Calculated properties

DFT-r2SCAN gives PuPaLa2N6 [P21/c, No. 14] a largest spin magnetic moment in an atom-centered sphere of 1.34 μ_B and an energy of the lowest competing magnetic order relative to the lowest altermagnetic order of -4.2 meV per magnetic atom. DFT-r2SCAN predicts that IrRh6Fe [Fm-3m, No. 225] has a largest spin magnetic moment in an atom-centered sphere of 3.49 μ_B. r2SCAN+U gives TiSc2CoO6 [R3, No. 146] a largest spin magnetic moment in an atom-centered sphere of 2.57 μ_B. DFT-r2SCAN gives Zn6FeSc2 [C2/m, No. 12] a largest spin magnetic moment in an atom-centered sphere of 2.66 μ_B. DFT-r2SCAN predicts that TiCr2Ag2S6 [P-31m, No. 162] has a largest spin magnetic moment in an atom-centered sphere of 2.75 μ_B. DFT-r2SCAN gives ZnPt2Cr [I4/mmm, No. 139] a largest spin magnetic moment in an atom-centered sphere of 3.10 μ_B. r2SCAN+U gives NiLaO2 [P4/mmm, No. 123] a largest spin magnetic moment in an atom-centered sphere of 1.07 μ_B. r2SCAN+rVV10 predicts that ZnGdKTe3 [Cmcm, No. 63] has a largest spin magnetic moment in an atom-centered sphere of 7.02 μ_B and an energy of the lowest competing magnetic order relative to the lowest altermagnetic order of -0.9 meV per magnetic atom. r2SCAN+U predicts that CrNa2Cl4 [P21/c, No. 14] has a largest spin magnetic moment in an atom-centered sphere of 3.46 μ_B and an energy of the lowest competing magnetic order relative to the lowest altermagnetic order of -2.2 meV per magnetic atom. r2SCAN+U gives RbAg2FeV2O8 [P-3] a largest spin magnetic moment in an atom-centered sphere of 4.03 μ_B. In experiments on RbAg2FeV2O8 (P-3), the ordered moment is 3.3 μB (for Fe, 1.5 K, neutron powder diffraction). r2SCAN+U predicts that Sr2Co(SeO3)3 [P-1] has a largest spin magnetic moment in an atom-centered sphere of 2.60 μ_B. r2SCAN+rVV10 predicts that UPb2LiS5 [Cmc21, No. 36] has a largest spin magnetic moment in an atom-centered sphere of 1.19 μ_B and an energy of the lowest competing magnetic order relative to the lowest altermagnetic order of -5.1 meV per magnetic atom.